Computed values

When Cl₂MgP₂Ti₂ (space group Cm) is calculated with GGA-PBEsol, the density of states within about 0.2 eV of the Fermi energy is 0.729 states/eV per atom.
We ran HSE06@PBE on InGa2Al3N6 (space group P3m1) (-2.4% biaxial strain in the (11-20) plane) and found that its theoretical minimum direct energy gap is 2.309 eV.
We ran MACE-MPA-0 (machine-learned potential) on Hf₂LaNaO₆ (space group Amm2) (remark: without LO-TO splitting) and found that its top zone-centre optical mode is 786 cm-1.
We ran HSE06+D3(BJ) on ScAlN2 (space group R-3m) (+3.6% biaxial strain in the (10-10) plane) and found that its theoretical Eg is 1.57 eV.
When IInKP (space group R3m) is calculated with PET-OMat-S (machine-learned potential), the heat of formation is -0.61 eV per atom.
When a sheet of SnS2 is calculated with PBE+D3(BJ), the theoretical Eg is 1.59 eV.
When FeSi (space group P63/mmc) (started as NiAs type) is calculated with DFT-LDA, the atomic volume is 10.8 A^3/atom.
We ran HSE06@PBE on Sr3Mo2O9 (space group R-3c) (at 6 GPa) and found that its theoretical minimum direct energy gap is 4.601 eV.
We ran PET-MAD-S 1.6 (machine-learned potential) on BiS₃Sb (space group C2) (remark: doubtful: it relaxed to a cell whose proportions differ from the given one's by over 8%) and found that its atomic volume is 28.4 A^3/atom.
When Ti2W2IrCu3 (space group I4mm) is calculated with GGA-PBEsol, the density of states within about 0.2 eV of the Fermi energy is 0.748 states/eV per atom.
When Ag₂AsIPb (space group P3m1) is calculated with GGA-PBE, the theoretical minimum direct energy gap is 0.590 eV.
We ran PBE+U on Ca₂FeGe₂O₇ (space group P-42₁m) and found that its heat of formation is -2.50 eV per atom.
We ran SevenNet-0 (machine-learned potential) on cooperite (platinum(II) sulfide) and found that its atomic volume is 19.1 A^3/atom. When PtS (P42/mmc) is measured, the volume is 18.36 Å³/atom (diffraction).
We ran MACE-MPA-0 (machine-learned potential) on CoRuNi2Ge4 (space group Pm) and found that its wavenumber of the lowest-lying optical phonon at the Brillouin zone centre (negative if imaginary) is 99.88 cm-1.
When O₆Pb₂SnZr (space group R3m) is calculated with HSE06@PBE, the theoretical minimum direct energy gap is 4.519 eV.
We ran GGA-PBE on ZrMoN2 (space group P-3m1) and found that its density of states within about 0.2 eV of the Fermi energy is 0.323 states/eV per atom and its mean Fermi speed is 3.483 10⁵ m/s.
When ordered Hg₀.₅Mg₀.₅Se (space group P3m1) is calculated with r²SCAN (remark: without LO-TO splitting), the top zone-centre optical mode is 270 cm-1.
When OS₃Zn₄ (space group P-43m) is calculated with GGA-PBE, the unit-cell parameter a is 5.241 Å, the density is 4.310 g/cm³ and the avg. NN distance rNN is 2.176 Å.
When Co₄F₃Li₃O₄ (space group I4/mmm) (+2% biaxial strain in the (001) plane) is calculated with PET-OMat-S (machine-learned potential), the atomic volume is 9.6 A^3/atom.
When CaLi₂Si (space group Pm-3m) is calculated with MACE-MPA-0 (machine-learned potential), the aggregate shear-wave velocity VS is 3.123 km/s and the elastic Debye temperature θD is 380.3 K.
When CuPt-type In₀.₅Ga₀.₅As is calculated with r²SCAN (remark: doubtful: the gap is so narrow that the bands may be crossed or inverted), the theoretical minimum direct energy gap is 0.106 eV. Experiment gives In0.5Ga0.5As (alloy, F-43m) a band gap of 0.75 eV.
When Ge₂Si₂TiV (space group F222) (+2.25% shear strain between [001] and [100]) is calculated with MACE-MPA-0 (machine-learned potential), the energy relative to the unstrained structure is 2.642 meV per atom and the tangential stress is 2.618 GPa.
When wurtzite magnesium telluride (+1% uniaxial strain along [1-100]) is calculated with GGA-PBEsol, the electron band mass is 0.17 m_e.
We ran r²SCAN on GePt₄V (space group P-6m2) (+2.4% biaxial strain in the (0001) plane, other dimensions held) and found that its avg. NN distance rNN is 2.614 Å, its smallest first-neighbour distance of vanadium is 2.574 Å and its maximum distance from V to its first-shell neighbors is 2.905 Å.
We ran PET-OMAD-S (machine-learned potential) on Pb2Zn3S4Se (space group R3m) and found that its atomic volume is 24.6 A^3/atom.
When N₂OTi₂ (space group Cc) is calculated with WC (remark: doubtful: it includes the strain energy of another functional's geometry), the heat of formation is -1.91 eV per atom.
When ordered Sn₁.₅GeSi₀.₅N₄ (space group Pm) is calculated with GGA-PBEsol, the electron band mass is 0.20 m_e.
When 10H-zinc sulfide (space group P6₃mc) (-1.5% uniaxial strain along [11-20]) is calculated with GLLB-SC, the electron band mass is 0.20 m_e. When unstrained ZnS (phase not stated) is measured, the electron mass is 0.28 m_e (at Γ).
We ran MACE-MPA-0+D3(BJ) (machine-learned potential) on ordered W₀.₅Mo₀.₅SSe (space group P-6m2) and found that its atomic volume is 19.2 A^3/atom.
When Al₂NP (space group R3m) (+1.2% biaxial strain in the (0001) plane) is calculated with DFT-LDA, the theoretical Eg is 0.00 eV.
We ran GGA-PBE on LuO₈ScTa₂ (space group P2) and found that its atomic volume is 12.2 A^3/atom.
We ran SevenNet-l3i5 (machine-learned potential) on HfO₄V (space group P-42₁m) and found that its atomic volume is 11.5 A^3/atom.